[PBEsol] Nb₁₁Mo (Cmmm): calculated band gap = 0.00 eV
[HSE06] Cs₂NaTiBr₆, (110)-oriented slab, about 8 Å thick, with I for the outermost Br: calculated band gap = 2.41 eV
[rVV10] NbSiSe (P4/nmm), neutral Nb vacancy, 48-atom cell, from the pure elements: energy of formation = 2.12 eV
[r²SCAN] ordered Hg₀.₅Zn₀.₅Te (Pna2₁), neutral Te monovacancy (site 1 of 2), 32-atom cell: average displacement of first-nearest-neighbor atoms away from the defect site = -0.257 angstrom, maximum atomic displacement in the host lattice = 2.360 angstrom
[r²SCAN] Hf₂MoGa₅ (I4/mmm), neutral N interstitial, 32-atom cell, from the pure elements: energy of formation = 0.23 eV
[PBEsol+DMFT] BaCo₂P₂O₈ (R3̄), neutral O monovacancy (4-fold site), 52-atom cell: largest long-lived d-shell local moment in the paramagnetic state = 2.874 μB, instantaneous d-shell moment (maximum over sites) = 2.896 μB
[HSE12s] BaPt₄Ge₁₂ (Im3̄), Al incorporated on the Ge sublattice, 8.33% Al: DOS within ~0.4 eV of E_F = 0.379 states/eV per atom
[SCAN+rVV10] NaIO3 (Pnma), (100) surface, 6.4 Å film (remark: doubtful: it includes the strain energy of another functional's geometry): E_surf = 0.46 J/m²
[r²SCAN] Hf3ZrO (P1), neutral Zr vacancy (12-fold site), 30-atom cell, from the pure elements: energy of formation = 3.22 eV
[PBEsol] VNi₃ (P6₃/mmc): atomic volume = 10.8 Å³/atom; vs expt.: VNi3 (I4/mmm): volume 11.14 Å³/atom (diffraction)
[HSE06] ordered Cd₀.₅Hg₀.₅S₀.₂₅Se₀.₇₅ (Pm), neutral Se monovacancy (site 3 of 3), 32-atom cell, from the pure elements (remark: doubtful: it includes the strain energy of another functional's geometry): energy of formation = 2.19 eV
[r²SCAN] W₄Ta₃Mo₉ (Pm3̄m): ΔE_f = -0.11 eV atom⁻¹
[HSE06] AuSnAs (C2) (remark: doubtful: the gap is so narrow that the bands may be inverted): electron band mass = 0.28 m₀
[r²SCAN] Al₇P₂AsSb₄ (R3m), Sn incorporated on the Sb sublattice (site 1 of 4), 1 in 16: a-axis length = 4.165 angstrom, cell length c = 72.10 angstrom, mean distance between the dopant and its 4 nearest neighbours = 2.626 angstrom, relative change in volume per atom = -0.048 %
[PBEsol] CsLiPbSe₂, (001)-oriented slab, about 10 Å thick (on the ordered crystal's own axes), with K for the outermost Cs: ionization potential (IP) = 4.12 eV
[HISS] monoclinic gadolinium niobate: max. atomic spin moment m_s = 6.938 μB